Compound & Symmetry & Case & Theory & Volume per atom [A^3/atom] & observed \\
\hline
Ti2TaMoCu2 & No. 99 & SL with (m, n) = (1, 1) & DFT-r2SCAN & 15.0 & - \\
CrGeO$_2$ & R$\bar{3}$m & - & PET-OMat-S (machine-learned potential) & 12.5 & - \\
wurtzite aluminium nitride & P6$_3$mc & - & r2SCAN+D4 & 10.3 & volume 10.43 Å³/atom (diffraction) \\
TiCrMn & I4mm & - & DFT-PBEsol & 12.2 & - \\
LiMgPdSn-type MnFeCoGa & - & 1 + 1 superlattice & DFT-PBEsol & 11.3 & - \\
MnFeNi4Ga2 & P4/mmm & - & DFT-PBEsol & 11.4 & - \\
Ta$_2$WTi & P4/mmm & - & r2SCAN+SOC & 17.2 & - \\
YAuCd & P4/mmm & - & OFR2 & 21.6 & - \\
Mn2Co4AlGe & P4/mmm & 1 + 1 superlattice & DFT-r2SCAN & 11.5 & - \\
LiNbO3-type magnesium metatitanate & R3c & - & DFT-r2SCAN & 10.2 & MgTiO3 (R-3): volume 10.25 Å³/atom (diffraction) \\
As2LaO2YZn2 & P2_1/m, no. 11 & SL with (m, n) = (2, 2) & DFT-r2SCAN & 18.2 & - \\
Ba$_3$Sr$_3$Sn$_2$O$_2$ & R$\bar{3}$m & 1 + 1 superlattice & DFT-PBEsol & 28.9 & - \\
PtAuAg$_2$ & R$\bar{3}$m & 1 + 1 superlattice & vdW-DF3-opt1 & 16.3 & - \\
CVMo & P$\bar{3}$m1 & 4 + 4 superlattice & DFT-PBEsol & 11.5 & - \\
RbTlK$_2$Cd$_2$O$_4$ & P4mm & 1 + 1 superlattice & SevenNet-l3i5+D3(BJ) (machine-learned potential) & 22.5 & - \\
Zn$_2$GaAl & C2/m & - & DFT-HSE06 & 16.2 & - \\
Cs$_2$Al$_2$BiAsH$_2$ & P3m1 & 1 + 1 superlattice & TPSS & 27.9 & - \\
Al2NbVO8 & Pmma & 2 + 2 superlattice & DFT-r2SCAN & 11.6 & - \\
1T-palladium diselenide & - & - & rVV10 & 21.1 & PdSe2 (Pbca): volume 21.20 Å³/atom (diffraction) \\
MoWAl$_{10}$ & P321 & 2 + 2 superlattice & BLYP & 16.0 & - \\
zinc-blende SiGe & F-43m & - & WC & 21.4 & - \\
CaMnO$_2$ & Pmmn & 2 + 2 superlattice & DFT-PBEsol & 12.1 & - \\
Ta$_2$RhCu$_5$ & Amm2 & - & DFT-PBEsol & 13.3 & - \\
Zr$_6$CdIn & F4$_1$32 & 2 + 2 superlattice & PET-OMAD-S (machine-learned potential) & 21.5 & - \\